Simulation summary

When gallium aluminum nitride (Ga$_{5}$AlN$_{6}$) [#8] (+4.5% biaxial strain in the (100) plane) is calculated with HSE06@PBE, the theoretical smallest direct gap is 2.447 eV. We ran PBEsol on a sheet of SnPtSe2S2 (+4.5% biaxial strain in its plane) and found that its theoretical band gap is 0.97 eV. We ran r2SCAN+rVV10 on calcium aluminum hafnium oxide (CaAl$_{2}$HfO$_{6}$) [#123] and found that its hole mass (harmonic mean over directions) is 0.821 m_e, its shear modulus (Hill average) is 152.1 GPa, its Young's modulus (Hill average) is 372.0 GPa, its elastic constant C11 is 421.1 GPa and its elastic constant C12 is 133.7 GPa. When Fe2Sn [Cmmm] is calculated with revPBE, the net magnetic moment is 0.00 μB per atom. We ran PBE on GdAgS2 [R3m] (-1.2% biaxial strain in the (0001) plane) and found that its strain normal to the (0001) plane is 1.836 %. When intermetallic Ag$_{3}$Cu$_{3}$Sn$_{2}$ [#25] (+1.5% biaxial strain in the (100) plane, other dimensions held) is calculated with PBE (remark: doubtful), the energy relative to the unstrained cell is 4.051 meV/atom. When TiWS$_{3}$Se [#156] (at 3 GPa) is calculated with rev-vdW-DF2, the lattice constant a is 3.278 Å, the lattice constant c is 11.55 Å, the density is 6.285 g/cm³, the mean distance to the nearest neighbour is 2.430 Å, the shortest distance from S to its first shell of neighbours is 2.393 Å and the longest distance from S to its first shell of neighbours is 2.418 Å. When cubic perovskite lead zirconate is calculated with TPSS, the volume is 14.5 Å³ per atom. As measured, PbZrO3 (Pbam) has a volume of 14.25 Å³/atom (300 K, diffraction). We ran AM05 on cadmium zinc telluride (CdZn$_{2}$Te$_{3}$) [#21] (remark: doubtful: the gap is so narrow that the bands may be inverted) and found that its hole mass (harmonic mean over directions) is 0.259 m_e. When a 2D sheet of molybdenum disulfide is calculated with SevenNet-0 (machine-learned potential), the mean in-plane Young's modulus of the sheet is 82.98 N/m. When tetrataenite (FeNi) is calculated with PBEsol (remark: doubtful: it includes the strain energy of another functional's geometry), the energy relative to the P4mm structure is -33.27 meV/atom. When indium gallium aluminum selenide (In$_{2}$GaAlSe$_{6}$) [#146] is calculated with PBE, the elastic constant C44 is 13.35 GPa. We ran SevenNet-l3i5 (machine-learned potential) on lithium manganese vanadium oxide (Li$_{2}$MnV$_{3}$O$_{8}$) [#160] (at 8 GPa) and found that its volume is 10.2 Å³ per atom. We ran PBEsol on potassium titanium hafnium oxide (KTiHf$_{2}$O$_{6}$) [#38] and found that its volume is 13.5 Å³ per atom. We ran PBE+U on calcium nickel vanadium oxide (Ca$_{2}$NiVO$_{6}$) [#225] and found that its largest spin moment on one atom is 1.540 μB. We ran PBEsol on Sb2SeTe2 [C2/m] (+1.5% biaxial strain in the (001) plane, other dimensions held) and found that its mean distance to the nearest neighbour is 2.896 Å, its shortest distance from Te to its first shell of neighbours is 2.989 Å and its longest distance from Te to its first shell of neighbours is 3.198 Å. When farringtonite Mg3P2O8 [P21/c] (+3% shear strain between [100] and [010]) is calculated with PET-MAD-S 1.6 (machine-learned potential), the energy relative to the unstrained cell is 1.274 meV/atom and the shear stress is 1.212 GPa. We ran PBEsol on calcium cobalt oxide (CaCo$_{4}$O$_{8}$) [#166] (+2% uniaxial strain along [0001]) (remark: doubtful) and found that its density of states within about 0.4 eV of the Fermi level is 0.570 states/eV per atom. When Zr$_{3}$GeO$_{8}$ [#123] (at 4.5 GPa) is calculated with LDA, the volume is 10.0 Å³ per atom. In experiments on Zr3GeO8 (I-42m) at ambient pressure, the volume is 10.91 Å³/atom (diffraction). We ran PBE on hafnium cobalt phosphide (HfCo$_{3}$P$_{2}$) [#191] and found that its theoretical band gap is 0.00 eV. When Pb$_{4}$SeTe$_{3}$ [#166] (-1.5% uniaxial strain along [11-20]) is calculated with HSE06, the theoretical smallest direct gap is 1.132 eV. When In$_{5}$P$_{2}$As$_{2}$Sb [#44] (+3% biaxial strain in the (001) plane) is calculated with PBE, the longest distance from P to its first shell of neighbours is 2.656 Å and the strain normal to the (001) plane is -3.243 %. When magnesium nickel phosphide (Mg$_{2}$Ni$_{8}$P) [#123] is calculated with PBE, the lattice constant a is 3.635 Å and the lattice constant c is 9.978 Å. We ran PBEsol on lithium copper nitride (Li$_{2}$CuN) [#156] (+1.5% uniaxial strain along [11-20]) and found that its theoretical band gap is 0.00 eV. When yttrium scandium gallium nitride (YSc$_{2}$GaN$_{4}$) [#10] is calculated with PBEsol, the transverse speed of sound in a polycrystal is 4.673 km/s and the elastic Debye temperature is 680.2 K. When Sn$_{3}$SiO$_{8}$ [#148] is calculated with PBEsol, the hole mass (harmonic mean over directions) is 2.861 m_e. When diamond-cubic Ge [Fd-3m] is calculated with PBE, the Vickers hardness (empirical estimate) is 6.594 GPa, the longitudinal speed of sound in a polycrystal is 4.816 km/s, the transverse speed of sound in a polycrystal is 2.942 km/s and the elastic Debye temperature is 335.8 K. In experiments on it, the Vickers hardness is 780 kgf/mm² (diamond), the longitudinal speed of sound is 5.41 km/s, the transverse speed of sound is 3.26 km/s and the Debye temperature is 378 K (diamond). When NaLi2F3 [Immm] (at 3 GPa) is calculated with PBEsol, the theoretical smallest direct gap is 7.779 eV. We ran r2SCAN on ReSSe [#187] and found that its density of states within about 0.2 eV of the Fermi level is 0.830 states/eV per atom. We ran r2SCAN on In [I41/amd] and found that its density of states within about 0.2 eV of the Fermi level is 0.509 states/eV per atom and its mean Fermi velocity is 13.72 10⁵ m/s. We ran PBE on Rb$_{2}$KCs$_{3}$Cl$_{3}$Br$_{3}$ [#35] (remark: doubtful) and found that its hole mass (harmonic mean over directions) is 1.678 m_e. We ran r2SCAN on a 2D sheet of gallium(II) sulfide (+1% uniaxial strain in its plane, at right angles to a shortest lattice vector) and found that its electron affinity is 3.77 eV.